ordered ZnSe0.25Te0.75 in Pm, No. 6 / DFT (LDA) (remark: doubtful: it includes the strain energy of another functional's geometry) / ΔHf: -0.42 eV atom⁻¹
CdS (cadmium sulfide) in P-6m2, No. 187 / PBE+D3(BJ) / average volume per atom: 20.4 Å³ per atom [expt.: CdS (F-43m): volume = 24.81 Å³/atom (diffraction)]
zinc-blende indium phosphide / DFT (r2SCAN) / CBM effective mass: 0.07 mₑ [expt.: electron mass = 0.077 m_e (at Γ)]
AgAuSe in P63/mmc, No. 194 / DFT (r2SCAN) (remark: doubtful: it relaxed to a cell whose proportions differ from the given one's by over 8%) / ΔHf: 0.08 eV atom⁻¹
SnWS4 in Cm, No. 8 / PBE+D3(BJ) / D(E) averaged from about 0.2 eV below to about 0.2 eV above EF: 0.321 states/eV per atom
TaV2N3 in P-6m2 / PET-OMat-S (machine-learned potential) / bulk modulus B0: 338 GPa
MoReS4, freestanding sheet, -1.6% biaxial strain in its plane / PET-OMAD-S (machine-learned potential) (remark: without LO-TO splitting) / maximum zone-center phonon frequency (no LO-TO splitting): 405 cm⁻¹
In2PAs in P3m1 / PBE0 / calculated electronic band gap: 1.24 eV
cubic perovskite CsCdF3 in Pm-3m, +1% biaxial strain in the (111) plane / HSE06@PBE / calculated minimum direct band gap: 6.231 eV
Sn3PbSeS3 in Immm, No. 71 / SevenNet-l3i5 (machine-learned potential) / arithmetic mean of the Voigt and Reuss shear moduli: 22.58 GPa / Young's modulus (Voigt–Reuss–Hill average): 59.30 GPa / frequency of the highest optical mode at Γ in the computed cell: 225.8 cm⁻¹ / energy difference ΔE with respect to the P4/mmm ordered configuration: -7.050 meV per atom / ν (Hill average): 0.313 / polycrystalline longitudinal sound velocity: 3.760 km/s
ordered Hf0.5Ti1.5AlC in P3m1, No. 156 / MACE-MPA-0 (machine-learned potential) / elastic tensor component C44: 85.34 GPa / ν (Hill average): 0.241 / polycrystalline longitudinal sound velocity: 6.588 km/s / polycrystalline shear wave velocity: 3.850 km/s / elastic-constant Debye temperature TD: 520.1 K
TiTaSi4 in Amm2, No. 38 / SevenNet-0 (machine-learned potential) / ΔHf: -0.51 eV atom⁻¹
MnFe2Ni9 in P4/mmm, No. 123 / PET-OMat-S (machine-learned potential) / average volume per atom: 11.1 Å³ per atom
Ba2CuTeSe6 in I4/m, at 1 GPa / DFT-PBEsol / average volume per atom: 27.0 Å³ per atom
YAlO3 (yttrium orthoaluminate) in R3m, No. 160 / DFT-PBE (remark: without LO-TO splitting) / maximum zone-center phonon frequency (no LO-TO splitting): 663 cm⁻¹
MnFeCo in P3m1, No. 156 / MEAM (force field) / average volume per atom: 11.7 Å³ per atom